compound  space group  experiment  theory  result
Ca5In2As6  Pbam  -  r2SCAN+rVV10  lattice contribution to the thermal conductivity along a at 300 K (Boltzmann transport, r2SCAN functional) 1.66 W/(m K); BTE-calculated b-direction phonon thermal conductivity κ_ph at 300 K in r2SCAN 1.74 W/(m K); κ_ph ∥ c (300 K, BTE, r2SCAN) 3.11 W/(m K); mean free path above which phonons carry half of the heat at 300 K (Boltzmann transport, r²SCAN) 25.8 nm; direction-averaged phonon thermal conductivity of the isotopically pure crystal at 300 K from the Boltzmann transport equation with r2SCAN 2.19 W/(m K); four-phonon scattering fraction for heat-carrying modes at 300 K from the Boltzmann transport equation with r2SCAN 6.2 %
La3Rh4Ge4  Immm  density = 8.32 g/cm³ (U3Ni4Si4 type)  GGA-PBEsol  density 8.47 g cm⁻³; energy relative to competing phases -1 meV/atom; DOS(E_F) 0.50 per eV per atom
Ag2InGaS4  I-42m  -  HSE06 hybrid DFT  ΔE_f -0.58 eV atom⁻¹
Na2GeS3  P-1  -  r2SCAN+rVV10  B_0 25 GPa
SrAl2O4  P21  -  r2SCAN meta-GGA  r2SCAN electronic dielectric constant 2.75
In3SbTe2  P-3m1  -  r2SCAN+rVV10  magnetic moment per atom 0.00 μB/atom
Zn2Si3O8  P4332  -  G0W0 from r2SCAN, with spin-orbit coupling where it matters, averaged at 300 K, over all directions  direction-averaged hole mass from G0W0 3.04 m₀
Ca2P2Se6  P21/c  -  G0W0 with spin-orbit coupling  theoretical bandgap energy 3.71 eV
russellite Bi2WO6  -  -  HSE06 hybrid DFT  theoretical bandgap energy 3.37 eV
ScAu2  Imma  ScAu2 (I4/mmm): formation enthalpy = -250.2 kJ/mol (high-temperature direct synthesis calorimetry)  r2SCAN meta-GGA  ΔE_f -0.67 eV atom⁻¹
Ba5Ga6O14  Cmc21  -  HSE06 hybrid DFT  theoretical smallest valence-to-conduction band separation at the same k-point 4.69 eV
HfZrMo2  Fm-3m  -  r2SCAN meta-GGA  magnetic moment per atom 0.18 μB/atom